First-principles data

Calculations on Al2Sn (space group P-3m1, trigonal) with GGA-PBE yield a volume of 20.9 Å³/atom. With MACE-MPA-0 (machine-learned potential), we obtain for L12 Ni3Cu (under 6 GPa pressure) a volume of 10.8 Å³/atom. Calculations on AgAu2 (space group P6_3/mmc, hexagonal) with GGA-PBE yield a volume of 18.2 Å³/atom. With PET-OMat-S+D3(BJ) (machine-learned potential), we obtain for ZnCaF4 (space group I4_1/amd, tetragonal) a volume of 12.2 Å³/atom. Experiment gives ZnCaF4 (I41/a) a volume of 13.00 Å³/atom (diffraction).